{"formula": "W5S7Se3", "case": "N_S defect (site 3 of 7) in a sheet, 1 in 14", "xc": "DFT (LDA)", "remark": "doubtful", "workfunction [eV]": 5.5}
{"formula": "orthorhombic SnPtS2Te2", "sg": "Imm2, orthorhombic", "xc": "DFT-r2SCAN", "ΔEf [eV per atom]": -0.3}
{"formula": "trigonal ZrNbCGe", "sg": "P-3m1, trigonal", "case": "(11-20) surface plane, 8.1 Å film", "xc": "rev-vdW-DF2", "density of states N(E) averaged over approximately EF ± 0.2 eV [states/eV per atom]": 0.552}
{"formula": "orthorhombic Mn6FeCo5", "sg": "Immm, orthorhombic", "xc": "PET-OMat-S (machine-learned potential)", "ΔEf [eV per atom]": 0.0}
{"formula": "tetragonal Nb4N3", "case": "Hf_Nb defect (5-fold site), 1 in 20", "xc": "DFT-HSE06", "energy of substitution [eV]": -1.0}
{"formula": "hexagonal TaVB4", "sg": "P6/mmm, hexagonal", "case": "(11-20) surface plane, 7.6 Å film", "xc": "DFT-HSE06", "density of states N(E) averaged over approximately EF ± 0.2 eV [states/eV per atom]": 0.203}
{"formula": "monoclinic NbMo2SSe5", "sg": "Cm, monoclinic", "xc": "SCAN+rVV10", "remark": "doubtful: it includes the strain energy of another functional's geometry", "ΔEf [eV per atom]": -0.8}
{"formula": "HfZrTa2Te8", "sg": "P-3m1", "xc": "rVV10", "density of states N(E) averaged over approximately EF ± 0.4 eV [states/eV per atom]": 0.502}
{"formula": "In3Te2", "sg": "R-3m", "case": "(11-20) surface, 8.6 Å film", "xc": "DFT-PBEsol", "density of states N(E) averaged over approximately EF ± 0.2 eV [states/eV per atom]": 0.386}
{"formula": "orthorhombic ZrCoGe", "sg": "Pnma, orthorhombic", "xc": "WC", "remark": "doubtful: it includes the strain energy of another functional's geometry", "ΔEf [eV per atom]": -0.8}
{"formula": "MgPt2Zn2Ga2", "sg": "R-3m", "case": "Pd substituting for Pt, 1 in 8", "xc": "optB88-vdW", "remark": "doubtful: it includes the strain energy of another functional's geometry", "energy of substitution [eV]": 0.4}
{"formula": "rhombohedral YBiO3", "sg": "R-3, rhombohedral", "case": "(0001) surface plane, 9.8 Å film", "xc": "DFT-HSE06", "calculated lowest direct band-gap energy E_dir [eV]": 3.868, "expt.": "YBiO3 (defective fluorite-type cubic, Fm-3m): smallest direct gap = 3.6 eV (film, spectroscopic ellipsometry and optical transmission)"}